We ran the study of doping limits (r2SCAN+rVV10, against HSE06's band edges) on Al1 Cu1 Hg2 S4 (space group No. 82) and found that its n-type Fermi-level limit below EC is 0.19 eV, its E_pin(p-type) − E_VBM is 0.32 eV and its larger of the n-type and p-type doping limits is 0.32 eV.

When Cr8 Ga1 O48 Te8 Y7 (space group No. 2) is calculated with r2SCAN+U, the maximum on-site magnetic moment is 2.42 Bohr magnetons, the magnetization is 0.00 T and the magnetic energy difference ΔE = E_other − EFM (lowest-energy other order) is -5 meV per magnetic atom.

When the (107) surface of Sr2MnZn2As2O2 (space group I4/mmm) is calculated with r2SCAN meta-GGA, the surface energy is 0.8 J/m2.

When an Al3 La2 Ni7(10-1) slab (space group No. 10) (spin-restricted) is calculated with r2SCAN+rVV10, the surface energy is 1.7 J/m2.

When Hg3SiO2F6 (space group P-3m1) is calculated with HSE06+D3, the net magnetic moment μ is 0.0 μB per atom.

We ran r2SCAN meta-GGA on Pb4Zr3TiO12 (space group Pm) and found that its formation enthalpy is -2.7 eV atom⁻¹.

We ran r2SCAN meta-GGA on PtTe5 (space group P2/m) and found that its minimum swap energy ΔE_swap over pairs of unlike atoms is 0.98 eV.

When a neutral vacancy on the mercury sublattice (V_Hg) in Ag1 Cu1 Hg1 S4 Si1 (space group No. 82) is calculated with r2SCAN meta-GGA, the vacancy-induced change in total magnetic moment is 0.00 Bohr magnetons.

We ran r2SCAN+rVV10 on Hf6 Mo11 O48 Ru1 (space group No. 8) (remark: the magnetic order is undecided) and found that its maximum on-site magnetic moment is 0.76 Bohr magnetons, its magnetization is 0.02 T and its magnetic energy difference ΔE = E_other − EFM (lowest-energy other order) is 0.0 meV per magnetic atom.

We ran r2SCAN+rVV10, averaged at 300 K on Be1 Cu2 Sn1 Te4 (space group No. 82) and found that its average hole effective mass is 0.42 m0.

When a Ni3 O8 Sn1 Zn2(11-1) slab (space group No. 12) is calculated with r2SCAN meta-GGA, the surface energy is 1.2 J/m2.

We ran r2SCAN meta-GGA on Fe1 N1 Zr3 (space group No. 63) and found that its formation enthalpy is -0.8 eV atom⁻¹.

When the chlorine interstitial (Cl_i) in orthorhombic PbZrO3 is calculated with the study of a defect (r2SCAN, against HSE06's band edges), the defect formation energy at mid-gap under the most favorable growth conditions is 3.37 eV and the formation energy of the interstitial with the Fermi level at midgap, referenced to the pure element is 1.71 eV.

When CaZrO3 (space group R3c) is calculated with r2SCAN meta-GGA, the computed minimum vertical gap between the valence and conduction bands is 5.07 eV.

We ran r2SCAN meta-GGA on an Au1 Pd5 Te1(101) slab (space group No. 123) and found that its surface energy is 1.2 J/m2.

When Mg32MnPt16Sn15 (space group Fmm2) is calculated with r2SCAN meta-GGA, the formation enthalpy is -0.6 eV atom⁻¹.

We ran r2SCAN meta-GGA on Co8 Fe1 Hf3 (space group No. 160) and found that its mean atomic volume is 13 Å^3/atom.

We ran r2SCAN+U on Fe32O35 (space group P1) and found that its net magnetic moment μ is 0.0 μB per atom.

We ran r2SCAN+rVV10 on an orthorhombic ZnSiN2(110) slab (space group No. 33) (remark: may be polar) and found that its surface energy is 2.6 J/m2.

We ran r2SCAN meta-GGA on rock-salt RbBr (space group Fm-3m) and found that its mean atomic volume is 42 Å^3/atom. Experimentally, it has a volume of 40.65 Å³/atom (diffraction).

When Mn5 Pd1 S8 (space group No. 216) is calculated with r2SCAN meta-GGA, the B0 is 77 GPa.

When Ti3NbAl2 (space group P-3m1) is calculated with r2SCAN meta-GGA, the rigidity modulus is 68 GPa and the Young modulus is 175 GPa.

When Ir2 W1 (space group No. 71) is calculated with r2SCAN meta-GGA, the D_calc is 21.43 g/cc, the decomposition energy ΔEd (compound minus competing phases) is 129 meV per atom, the cohesive energy is 7.64 eV atom⁻¹ and the total density of states (TDOS) at EF is 0.70 per eV per atom.

When Cu1 Sb4 Sc2 (space group No. 115) is calculated with r2SCAN+rVV10, the B0 is 79 GPa.